With DFT-LDA, we obtain for FeCo2NiB4 in Pm (-1% biaxial strain in the (010) plane) an energy relative to the unstrained structure of 2.603 meV per atom and an average in-plane stress (σ_xx + σ_yy)/2 (tensile > 0) of -5.450 GPa.
With DFT (PBE), we obtain for a two-dimensional crystal of GaSbS3 an E_vac − E_CBM of 4.7 eV.
Calculations on CdZn2Te3 in C2221 (+2.25% biaxial strain in the (100) plane) with bond-order (force field) yield an energy relative to the unstrained structure of 5.306 meV per atom and an average in-plane stress (σ_xx + σ_yy)/2 (tensile > 0) of 1.262 GPa.
Calculations on monoclinic PbCrGeO5 in #15 with PBE+U yield a largest local spin magnetic moment μ_spin of 2.650 μB.
Calculations on RbCa2V3O10 in P4/mmm with PBE+U yield a magnetic moment per atom of 0.0 μB/atom.
Calculations on orthorhombic PZT 50/50 (Pb2ZrTiO6) in #25 ((001) plane strained biaxially by -0.5%) with SCAN (remark: doubtful) yield a hole effective mass (harmonic mean over directions) of 0.535 m_e.
Calculations on InGaP2 in P3m1 (-2.4% biaxial strain in the (0001) plane) with GFN1-xTB (tight binding) yield a volume per atom of 23 A^3/atom.
With DFT (r2SCAN), we obtain for cubic TiV2 in #227 a formation energy per atom of 0.1 eV/atom.
Calculations on hexagonal titanium nitride (TiN) in #194 ([11-20] axis strained uniaxially by +1%) with MEAM (force field) yield an energy relative to the unstrained structure of 1.964 meV per atom and a uniaxial tensile stress (negative in compression) of 6.413 GPa.
Calculations on orthorhombic Pd3Ru2PtSi3 in #38 with WC (remark: doubtful: it includes the strain energy of another functional's geometry) yield a formation energy per atom of -0.5 eV/atom.
Calculations on orthorhombic calcium chloride in #58 with PET-OMAD-S (machine-learned potential) yield a volume per atom of 28 A^3/atom. In the lab, CaCl2 (Pnnm) shows a volume of 28.09 Å³/atom (diffraction).
Calculations on tetragonal SnGeO4 in #82 (lattice fixed to that of SnSiO4) with DFT (PBE) (remark: doubtful) yield a hole effective mass (harmonic mean over directions) of 4.065 m_e.